{"formula": "BaFe2ZrO6", "sg": "R3, rhombohedral", "xc": "SCAN", "maximum site-projected spin moment [μB]": 3.964}
{"formula": "K2ClI", "sg": "P4/mmm, tetragonal", "xc": "DFT (PBE)", "formation energy per atom [eV/atom]": -1.8}
{"formula": "GeS", "case": "sheet", "xc": "HSE06 hybrid DFT", "calculated bandgap [eV]": 2.4}
{"formula": "MnTe", "sg": "P63/mmc", "measured": "MnTe (Fm-3m): volume = 26.73 Å³/atom (diffraction)", "xc": "DFT (PBE)", "remark": "not the ground state", "volume per atom [Å^3/atom]": 23}
{"formula": "Pb3CdSeTe3", "sg": "Pmmm, orthorhombic", "case": "-2.4% uniaxial strain parallel to [010]", "xc": "DFT (PBEsol)", "remark": "without LO-TO splitting", "highest optical phonon frequency at Γ [cm^-1]": 123}
{"formula": "CaPd2As2", "sg": "I4/mmm", "case": "on the lattice of BaPd2As2", "xc": "RPBE", "DOS near EF (about ±0.2 eV) [states/eV per atom]": 0.474}
{"formula": "O3-NaCoO2", "sg": "R-3m, rhombohedral", "case": "-1.5% uniaxial strain parallel to [0001]", "measured": "unstrained NaCoO2 (O3-type layered, R-3m): a = 2.886, c = 15.587 Å (300 K, hexagonal setting, synchrotron powder XRD)", "xc": "DFT (PBEsol)", "cell length a [Å]": 2.899, "unit-cell parameter c [Å]": 15.15, "mass per unit volume [g/cc]": 5.148, "mean nearest-neighbour (NN) spacing [Å]": 2.018, "d_min(Na–first shell) [Å]": 2.298, "distance from Na to its farthest first-shell neighbor [Å]": 2.298}
{"formula": "LaLuO3", "sg": "P-3m1, trigonal", "xc": "DFT (PBE)", "hole eff. mass (directional harmonic avg.) [m_0]": 5.949}
{"formula": "CuGaTe2", "sg": "R3m, rhombohedral", "measured": "CuGaTe2 (I-42d): formation enthalpy = -168.2 kJ/mol", "xc": "RPBE", "remark": "doubtful: it includes the strain energy of another functional's geometry", "formation energy per atom [eV/atom]": -0.2}
{"formula": "3C-GaP", "measured": "smallest direct gap = 2.78 eV (zincblende, 300 K, at zone centre)", "xc": "GW (G₀W₀@PBE)", "calculated Eg (direct) [eV]": 2.767}
{"formula": "MgZnO2", "sg": "P-4m2", "case": "at 12 GPa", "xc": "DFT (PBEsol)", "remark": "without LO-TO splitting", "highest optical phonon frequency at Γ [cm^-1]": 622}
{"formula": "Nb4AsP3", "sg": "Cm", "case": "+1% biaxial strain in the (001) plane", "xc": "DFT-LDA", "remark": "doubtful", "DOS near EF (about ±0.2 eV) [states/eV per atom]": 0.164}
{"formula": "TiTaNbN3", "sg": "P3m1", "case": "at 5 GPa", "xc": "DFT (PBE)", "DOS near EF (about ±0.2 eV) [states/eV per atom]": 0.409}
{"formula": "Sn3Si3C2Ge4", "sg": "Pmm2, orthorhombic", "case": "+1% isotropic strain within the (100) plane", "xc": "DFT-LDA", "DOS near EF (about ±0.4 eV) [states/eV per atom]": 0.155}
{"formula": "rock-salt HfN", "measured": "volume = 11.53 Å³/atom (diffraction)", "xc": "DFT-LDA", "volume per atom [Å^3/atom]": 11}
{"formula": "Na8IrPtO8", "sg": "P4/m, tetragonal", "case": "+1.2% uniaxial strain parallel to [110]", "xc": "PET-OMAD-S (machine-learned potential)", "energy relative to the unstrained structure [meV/atom]": 0.502, "axial stress under uniaxial loading (tensile positive) [GPa]": 0.984}
{"formula": "BaMgFeH6", "sg": "F-43m", "xc": "DFT-LDA", "average electron effective mass [m_0]": 0.94}
{"formula": "NaAlNb2O6", "sg": "P4/mmm, tetragonal", "case": "P = 10 GPa", "xc": "r2SCAN meta-GGA", "DOS near EF (about ±0.2 eV) [states/eV per atom]": 0.169}
{"formula": "GeSiO4", "sg": "P2, monoclinic", "case": "same cell size and shape as TiSiO4", "xc": "DFT (PBE)", "calculated bandgap [eV]": 3.2}
{"formula": "Mo2Se3Te", "sg": "P3m1, trigonal", "case": "-2.25% isotropic strain within the (0001) plane", "measured": "Mo2Se3Te (alloy, P63/mmc): optical gap = 1.42 eV (1 layer, photoluminescence peak)", "xc": "HSE06@PBE", "calculated Eg (direct) [eV]": 1.628}
{"formula": "MgZn3S4", "sg": "P3m1", "case": "-3.6% uniaxial strain along [0001]", "xc": "DFT (PBEsol)", "lowest ω_opt(Γ) (< 0 if imaginary) [cm^-1]": 44.65, "mean high-frequency relative permittivity": 5.516, "long-wavelength index of refraction (isotropic average)": 2.349, "optical birefringence (extraordinary minus ordinary)": -0.033}
{"formula": "Hf3TiS5Se3", "sg": "P3m1, trigonal", "xc": "optB88-vdW", "remark": "doubtful: it includes the strain energy of another functional's geometry", "formation energy per atom [eV/atom]": -1.6}
{"formula": "Ga2AlSb3", "sg": "Imm2", "xc": "PET-OMat-S (machine-learned potential)", "GH [GPa]": 29.49, "Young's modulus (Voigt–Reuss–Hill average) [GPa]": 73.25}
{"formula": "Sr2InTaO6", "sg": "C2/m, monoclinic", "measured": "Sr2InTaO6 (P21/c): band gap = 3.84 eV (powder, diffuse reflectance)", "xc": "DFT (PBEsol)", "calculated Eg (direct) [eV]": 3.972}
{"formula": "Ta3TiSi8", "sg": "C222", "xc": "LAK", "volume per atom [Å^3/atom]": 15}
{"formula": "In5NAs4", "sg": "I-4m2, tetragonal", "xc": "TPSS", "calculated bandgap [eV]": 0.0}
{"formula": "ScB5P6", "sg": "Amm2, orthorhombic", "xc": "GFN1-xTB (tight binding)", "volume per atom [Å^3/atom]": 15}
{"formula": "chromatite (CaCrO4)", "case": "-0.75% isotropic strain within the (001) plane", "measured": "unstrained CaCrO4 (I41/amd): density = 3.12 g/cm³; unstrained CaCrO4 (ZrSiO4 type, I41/amd): a = 7.25, c = 6.34 Å", "xc": "DFT (PBE)", "cell length a [Å]": 7.282, "unit-cell parameter c [Å]": 6.340, "mass per unit volume [g/cc]": 3.083, "mean nearest-neighbour (NN) spacing [Å]": 1.780, "d_min(Cr–first shell) [Å]": 1.656, "distance from Cr to its farthest first-shell neighbor [Å]": 1.656}
{"formula": "W2MoReTe8", "sg": "Pm, monoclinic", "xc": "rev-vdW-DF2", "volume per atom [Å^3/atom]": 27}
{"formula": "Hf2TiC3", "sg": "P-3m1, trigonal", "xc": "r2SCAN meta-GGA", "DOS near EF (about ±0.2 eV) [states/eV per atom]": 0.124}
{"formula": "Pb2HfTiS6", "sg": "Pmm2, orthorhombic", "xc": "r2SCAN meta-GGA", "remark": "doubtful", "average electron effective mass [m_0]": 0.76}
{"formula": "ScVW", "sg": "Imma, orthorhombic", "xc": "DFT (PBE)", "volume per atom [Å^3/atom]": 18}